Calculated properties

According to HISS, AlBP2 [#31] has a calculated maximum gap around the Fermi energy of 1.498 eV and a calculated E_LUMO − E_HOMO of 1.498 eV. According to LDA, substitutional Si on the In site (Si(In)) (site 3 of 8) in ordered In2S1.5Se1.5 [#6] (1 out of 16) has a calculated maximum gap around the Fermi energy of 0.339 eV and a calculated E_LUMO − E_HOMO of 0.000 eV. At the LDA level, chalcopyrite-type ZnSiP2 shows a calculated maximum gap around the Fermi energy of 1.160 eV and a calculated E_LUMO − E_HOMO of 1.160 eV. Experimentally, ZnSiP2 (I-42d) has a band gap of 2.1 eV (chalcopyrite, earlier experiments on single crystals). According to PBE0, ScIn2CrO6 [R3] has a calculated maximum gap around the Fermi energy of 4.270 eV, a calculated E_LUMO − E_HOMO of 4.270 eV and a largest single-site spin moment (m_max) of 2.628 μB. At the SCAN level, ZnLi4N2 [#166] shows a calculated maximum gap around the Fermi energy of 1.453 eV and a calculated E_LUMO − E_HOMO of 1.453 eV. At the HSE06 level, a neutral Sc-site vacancy (V(Sc)) (site 2 of 2) in ordered Sc0.625In0.375N [#47] (calculated in a cell of 32 atoms) shows a calculated maximum gap around the Fermi energy of 1.687 eV and a calculated E_LUMO − E_HOMO of 0.000 eV. According to HSEsol, a neutral native F interstitial (F(i)) in Zn3GeTe2F6 [#5] (calculated in a cell of 36 atoms) has a calculated maximum gap around the Fermi energy of 1.753 eV, a calculated E_LUMO − E_HOMO of 1.753 eV, a net spin magnetization integrated over the cell of 1 μB and a largest single-site spin moment (m_max) of 0.473 μB. According to MN12-SX, thortveitite-type Sc2Ge2O7 has a calculated maximum gap around the Fermi energy of 6.220 eV and a calculated E_LUMO − E_HOMO of 6.220 eV. At the r2SCAN+D4 level, substitutional Cd on the Ag site (Cd(Ag)) in Ag3SO4F [#215] (1 out of 12) shows a calculated maximum gap around the Fermi energy of 1.020 eV and a calculated E_LUMO − E_HOMO of 0.000 eV. According to LDA, InBi3S6 [#8] has a calculated maximum gap around the Fermi energy of 0.746 eV and a calculated E_LUMO − E_HOMO of 0.746 eV. At the HSEsol level, a two-dimensional (2D) nanosheet of ZnSr2O2I2 shows a calculated maximum gap around the Fermi energy of 3.096 eV and a calculated E_LUMO − E_HOMO of 3.096 eV. At the r²SCAN level, GeSiC3 [#166] shows a calculated maximum gap around the Fermi energy of 0.279 eV and a calculated E_LUMO − E_HOMO of 0.279 eV. At the HSE06 level, SnLiBr3 [#2] shows a calculated maximum gap around the Fermi energy of 3.315 eV and a calculated E_LUMO − E_HOMO of 3.315 eV. At the HISS level, substitutional Cd on the Ga site (Cd(Ga)) (site 2 of 2) in Ga4InTe7 [#31] (1 out of 8) (remark: doubtful) shows a calculated maximum gap around the Fermi energy of 0.604 eV. At the HSE06 level, Ge substituting for Si in CaHfSiO5 [C2/c] (1 in 4) shows a calculated maximum gap around the Fermi energy of 6.368 eV and a calculated E_LUMO − E_HOMO of 6.368 eV. According to HLE16, double perovskite ScBa2SbO6 has a calculated maximum gap around the Fermi energy of 3.033 eV and a calculated E_LUMO − E_HOMO of 3.033 eV. Experimentally, ScBa2SbO6 (Fm-3m) has a band gap of 4.2 eV (powder, diffuse reflectance). At the rVV10 level, γ-Mg2GeO4 shows a calculated maximum gap around the Fermi energy of 3.372 eV and a calculated E_LUMO − E_HOMO of 3.372 eV. Experiment gives Mg2GeO4 (spinel, Fd-3m) an optical gap of 5.1 eV (film, spectroscopic ellipsometry). According to PBEsol+SOC, chalcopyrite GaAgSe2 has a calculated maximum gap around the Fermi energy of 0.226 eV and a calculated E_LUMO − E_HOMO of 0.226 eV. As measured, it has a band gap of 1.76 eV (single crystal, 295 K, optical absorption edge). At the B3LYP level, a neutral V interstitial in BaInVF6 [P3m1] (27-atom cell) shows a calculated maximum gap around the Fermi energy of 1.548 eV, a calculated E_LUMO − E_HOMO of 0.415 eV, a net spin magnetization integrated over the cell of 11 μB and a largest single-site spin moment (m_max) of 2.320 μB. At the HISS level, double perovskite Sr2AlTaO6 [Fm-3m] shows a calculated maximum gap around the Fermi energy of 6.116 eV and a calculated E_LUMO − E_HOMO of 6.116 eV. At the r²SCAN level, a neutral F-site vacancy (V(F)) in Zn2Hg2OF6 [#227] (calculated in a cell of 44 atoms) shows a calculated maximum gap around the Fermi energy of 1.112 eV and a calculated E_LUMO − E_HOMO of 0.000 eV. According to optB88-vdW, a neutral Te-on-Hg antisite (4-fold site) in Hg2TeBr3 [P21/c] (24-atom cell) has a calculated maximum gap around the Fermi energy of 0.798 eV and a calculated E_LUMO − E_HOMO of 0.798 eV. In experiments on undoped Hg2TeBr3 (P21/c), the band gap is 2.03 eV (optical absorption edge). According to evGW0@r2SCAN, a neutral Te-site vacancy (V(Te)) in Zn3S2Te [#44] (calculated in a cell of 30 atoms) has a calculated maximum gap around the Fermi energy of 3.022 eV and a calculated E_LUMO − E_HOMO of 3.022 eV. At the HSE06 level, substitutional Cl on the Te site (Cl(Te)) (site 3 of 6) in Zn3Cd2MgTe6 [#6] (1 out of 12) shows a calculated maximum gap around the Fermi energy of 1.534 eV and a calculated E_LUMO − E_HOMO of 0.000 eV.